Simulation summary

Calculations on VO4 (space group C2/c) with DSH yield a calculated Eg^dir of 3.037 eV.
With SevenNet-l3i5 (machine-learned potential), we obtain for Ir2AlSi (space group Fm-3m) (remark: doubtful: the cell is unstable against strain in DFT) a C11 of 201.7 GPa, a C12 of 247.7 GPa and a C44 of 15.34 GPa.
Calculations on Mg2ZrTiO6 (space group C2/m) with HSE06 yield a calculated Eg^dir of 3.830 eV.
Calculations on MgCd2Zn2S5 (space group Imm2) (-0.5% biaxial strain in the (001) plane) with HSEsol yield a calculated VBM–CBM gap of 2.71 eV.
With r2SCAN, we obtain for In3VNi2Se6 (space group P-62m) a volume per atom of 22.1 Å³/atom.
Calculations on Ga2Al2As2PSb (space group P2) with LDA yield an electron effective mass of 0.10 m_0.
Calculations on MgZnSi2Sb3P (space group P1) (-0.8% uniaxial strain along [001]) with PET-MAD-S 1.6+D3(BJ) (machine-learned potential) (remark: without LO-TO splitting) yield a maximum zone-center phonon frequency (no LO-TO splitting) of 440 cm^-1.
With optB88-vdW, we obtain for Pd2InAl (space group P4/mmm) a mean density of states in a window of roughly ±0.2 eV centred on EF of 0.339 states/eV per atom and a mean Fermi speed of 8.459 10⁵ m/s.
Calculations on TiTa3Si2 (space group Fmm2) with HSEsol yield a calculated VBM–CBM gap of 0.00 eV.
Calculations on ZnCdSn2P3As (space group P1) (+2% biaxial strain in the (001) plane, other dimensions held) with HLE16 yield a calculated Eg^dir of 0.616 eV.
Calculations on Pd10CoNi (space group I4/mmm) with PET-OMat-S (machine-learned potential) yield a formation enthalpy of -0.01 eV per atom.
With PBEsol, we obtain for β-TeO3 (at 6 GPa) a bulk modulus of 131 GPa.
Calculations on HfFe4Au (space group F-43m) with HSE06 yield a mean density of states in a window of roughly ±0.2 eV centred on EF of 0.505 states/eV per atom, a spin polarization near the Fermi level of -10.85 % and a maximum site-projected spin moment of 2.996 μ_B.
As measured, SiC (R3m) has a volume of 10.36 Å³/atom (diffraction). With PET-MAD-S 1.6 (machine-learned potential), we obtain for SiC (space group Imm2) a volume per atom of 11.2 Å³/atom.
With PBEsol+DMFT, we obtain for BaIrNiCu (space group R3m) a calculated VBM–CBM gap of 0.00 eV.
When unstrained Mg2SiO4 (Fd-3m) is measured, the volume is 9.36 Å³/atom (diffraction). Calculations on ringwoodite (Mg2SiO4) (-2.4% biaxial strain in the (001) plane) with optB88-vdW yield a volume per atom of 9.3 Å³/atom.